DFT results

[r²SCAN] Al2GaIn3N6 in #156, ε_biax = -1.2% in the (0001) plane: mean atomic volume = 12.9 Å3/atom
[MGGAC] L12 MnNi3, using the Ni3Pd cell parameters: DOS within ~0.2 eV of EF = 0.462 states/eV per atom, spin polarization ratio near the Fermi energy = -37.51 %, largest atomic spin magnetic moment = 3.761 μB; vs observed: unstrained MnNi3 (Pm-3m): ordered moment 3.2 μB (for Mn, ordered alloy)
[r²SCAN] LaNaOTe in #129: mean atomic volume = 24.0 Å3/atom
[PBEsol+DMFT] tetragonal Heusler FeRh2Sb: largest persistent d-electron local moment in the paramagnet = 2.637 μB, largest instantaneous d-electron local moment = 2.808 μB
[GGA-PBEsol] Be2ZnAs2 in P3m1: bulk elastic modulus = 65 GPa
[GGA-PBEsol] CdMg2O4Zn in #115: modulus of rigidity (Hill average) = 34.15 GPa, Young's modulus (Voigt–Reuss–Hill average) = 93.75 GPa, c11 = 189.9 GPa, c12 = 68.98 GPa, c13 = 111.7 GPa
[GGA-PBEsol] GaInP3Sc in #186: ΔEf = -0.45 eV per atom
[LDA] GaNPSb in #156: c33 = 114.4 GPa, c44 = 15.90 GPa, Hill-averaged Poisson ratio = 0.338, longitudinal sound velocity vl (polycrystalline) = 4.370 km/s, shear sound speed (polycrystalline) = 2.163 km/s, ΘD (elastic) = 273.3 K
[rVV10] S7TaY3 in #63 (remark: doubtful: it includes the strain energy of another functional's geometry): ΔEf = -1.79 eV per atom
[GGA-PBEsol] Al4AsP3 in #160, ε_biax = -1.5% in the (0001) plane: calculated smallest direct gap = 2.044 eV
[GGA-PBEsol] chalcostibite CuS2Sb, uniaxially strained by +1% along [001]: strain energy = 0.439 meV atom⁻¹, σ (uniaxial, tension positive) = 0.697 GPa
[GGA-PBEsol] AsBiSb2Y4 in #65 (remark: without LO-TO splitting): maximum zone-center phonon frequency (no LO-TO splitting) = 188 cm-1
[TM] LaPRh in #194 (remark: doubtful: the average over energy may be far from the value at the Fermi level itself, and can even change the other way): DOS within ~0.2 eV of EF = 0.874 states/eV per atom
[r²SCAN] Au2InMgZr8 in #139: density = 7.949 g/cm3, average nearest-neighbor distance = 3.073 angstrom, a-axis lattice constant = 4.569 angstrom, unit-cell parameter c = 25.27 angstrom, avg. NN distance at the Au site (12 neighbors) = 3.066 angstrom
[r2SCAN+SOC] In3AsS2Se4 in Cm (remark: doubtful): hole eff. mass (directional harmonic avg.) = 0.463 m₀
[MS-B86bl] TaVSn2 in I4mm, at 2 GPa: mean atomic volume = 20.3 Å3/atom
[LDA] SbS2 in C2/m (remark: without LO-TO splitting): maximum zone-center phonon frequency (no LO-TO splitting) = 444 cm-1
[SevenNet-0 (machine-learned potential)] CuGa4InY in #123: c44 = 6.90 GPa, Hill-averaged Poisson ratio = 0.410, longitudinal sound velocity vl (polycrystalline) = 3.315 km/s, shear sound speed (polycrystalline) = 1.294 km/s, ΘD (elastic) = 162.8 K
[GGA-PBEsol] Hg5S3SeTe in #44: mean atomic volume = 27.7 Å3/atom
[GGA-PBEsol] TaNbWC2 in P2/m: ΔEf = -0.47 eV per atom
[rev-vdW-DF2] Ta2NiIrPt2Zn2 in C222, +1.6% biaxial strain in the (001) plane, other dimensions held: DOS within ~0.2 eV of EF = 0.644 states/eV per atom
[HSE06] Co4Al3Sn in P4/mmm, on the lattice of Co4Al3Ge: calculated band-gap energy = 0.00 eV
[r²SCAN] H4NiO2Br2 in C2/m (remark: without LO-TO splitting): maximum zone-center phonon frequency (no LO-TO splitting) = 3638 cm-1
[HSE12s] AlB2-type B2V: mean atomic volume = 7.5 Å3/atom; vs observed: volume 7.93 Å³/atom (295 K, diffraction)
[r2SCAN+D3(BJ)] AuLa2LiO2Te2 in #115, ε_biax = +0.75% in the (001) plane: strain energy = 0.916 meV atom⁻¹, average in-plane stress (σxx + σyy)/2 (tensile > 0) = 0.909 GPa
[GGA-PBEsol] Al3GaN4 in #166, uniaxially strained by -1.5% along [1-100] (remark: without LO-TO splitting): maximum zone-center phonon frequency (no LO-TO splitting) = 817 cm-1
[HSE06] MgNa2Se4Ti in #82, P = 1 GPa: calculated smallest direct gap = 3.150 eV
[HSE12s] monoclinic BaBiO3 in #12, ε_biax = +1% in the (001) plane: calculated smallest direct gap = 2.221 eV, strain energy = 1.979 meV atom⁻¹, average in-plane stress (σxx + σyy)/2 (tensile > 0) = 1.926 GPa
[HSE06+D3(BJ)] TeSe3O8 in Ama2 (remark: without LO-TO splitting): maximum zone-center phonon frequency (no LO-TO splitting) = 941 cm-1
[r²SCAN] BaSnSrTe3 in #12: me* = 0.30 m₀
[LDA (VWN)+SOC] IrNbTa2 in #123: calculated band-gap energy = 0.00 eV
[r2SCAN0+SOC] As2BaHgSr in #36: calculated smallest direct gap = 1.385 eV